Simulation summary

## Mg4Bi2BrCl in P2/m
PBE results
remark: doubtful: the cells may differ in a second way, such as a distortion that only some of them made, so their differences needn't come from the stated change
calculated E_g^dir: 0.626 eV

## WReS4 in P-6m2, at 6 GPa
rev-vdW-DF2 results
volume per atom: 16.2 A^3/atom

## Sc2O2Te in I4/mmm, uniaxial [001] strain of +2%, laterally clamped
PBE results
energy difference ΔE with respect to the unstrained lattice: 2.702 meV per atom
tension-positive uniaxial stress: 2.722 GPa

## SnO2 in P6_222, at 6 gigapascals
LDA results
calculated electronic band gap: 1.82 eV
measured: SnO2 (rutile, P42/mnm) at ambient pressure: band gap = 3.7 eV

## MnFePd3Ni3 in P-4m2, +1% equibiaxial strain in (001)
PBEsol results
magnetic moment: 1.22 μB/atom

## LiLaSnP2 in Pmmm, same cell size and shape as LiLaPbP2
WC results
N(E) within ~0.2 eV of E_F: 0.308 states/eV per atom

## NbO2Br in P4/mmm
PBEsol results
remark: doubtful: it includes the strain energy of another functional's geometry
formation enthalpy: -2.08 eV atom⁻¹

## LiAu2PbSn2 in R3m
MACE-MPA-0 (machine-learned potential) results
volume per atom: 25.0 A^3/atom

## Mg3In3Si2 in Pm
PBE results
a: 6.757 Å
b: 4.252 Å
lattice constant c: 6.760 Å
mass density: 4.267 g/cc
average nearest-neighbor distance: 2.780 Å
angle between the a and c axes of the conventional cell: 108.4 °

## L10 NiFe in P4/mmm, -2% biaxial strain in the (001) plane
PBEsol results
N(E) within ~0.2 eV of E_F: 0.637 states/eV per atom
Fermi velocity averaged over the Fermi surface: 4.465 10⁵ m/s
spin polarization P close to the Fermi level: -23.73 %
highest spin magnetic moment among all atomic sites: 2.445 μB
energy difference ΔE with respect to the unstrained lattice: 7.765 meV per atom
average of the two in-plane principal stresses (tension taken as positive): -5.500 GPa
measured: unstrained NiFe (alloy, Fm-3m): ordered moment = 2.6 μB (for Fe, neutron diffuse scattering)

## ordered Mg0.8Cd0.2O in I4/mmm
PBEsol results
hole eff. mass (directional harmonic avg.): 0.613 m_0

## ZnGeCSe in I2_12_12_1, +4.5% (100) biaxial strain, out-of-plane dimension fixed
PBEsol results
energy difference ΔE with respect to the unstrained lattice: 41.47 meV per atom
average of the two in-plane principal stresses (tension taken as positive): 8.518 GPa

## BaPbHf2O6 in P4/mmm, at 7.5 gigapascals
MACE-MPA-0+D3(BJ) (machine-learned potential) results
volume per atom: 13.8 A^3/atom

## Al2CoCu in P4/mmm, uniaxially strained by +2.4% along [110]
MACE-MPA-0 (machine-learned potential) results
energy difference ΔE with respect to the unstrained lattice: 3.994 meV per atom
tension-positive uniaxial stress: 4.316 GPa

## WMo2N3 in Cm
r2SCAN results
mass density: 11.51 g/cc
average nearest-neighbor distance: 2.166 Å
a: 12.45 Å
b: 2.846 Å
lattice constant c: 7.556 Å
angle between the a and c axes of the conventional cell: 115.9 °

## chalcopyrite CuInSe2 in I-42d, +1.5% equibiaxial strain in (001)
PBEsol results
energy difference ΔE with respect to the unstrained lattice: 2.027 meV per atom
average of the two in-plane principal stresses (tension taken as positive): 0.903 GPa

## ordered ZrNiGe1.5Si0.5 in Pm, applied [100]–[010] shear of +5.4%
MACE-MPA-0 (machine-learned potential) results
energy difference ΔE with respect to the unstrained lattice: 6.145 meV per atom
shear stress τ: 2.281 GPa

## Sn3SeO6 in P-1
HSE06@PBE results
calculated electronic band gap: 2.62 eV

## ordered Hf0.5Zr0.5Cl3 in P312, at 6 gigapascals
r²SCAN+rVV10 results
calculated electronic band gap: 0.00 eV

## TiTaNb3Ru5 in Pm
r2SCAN results
formation enthalpy: -0.44 eV atom⁻¹

## TiSnSi2O8 in C2, same cell size and shape as SnSi2GeO8
PBEsol results
CBM effective mass: 0.83 m_0

## VW2MoSi8 in P2/m
r2SCAN results
shortest V–neighbor distance in the first coordination shell: 2.559 Å
distance from V to its farthest first-shell neighbor: 2.589 Å

## YNbO4 in P-4m2, at 2 gigapascals
revTPSS results
remark: doubtful
hole eff. mass (directional harmonic avg.): 1.328 m_0

## Ta4AlGeC2 in P-6m2
PET-OMat-S (machine-learned potential) results
lowest zone-center optical phonon frequency (negative if imaginary): 63.54 cm-1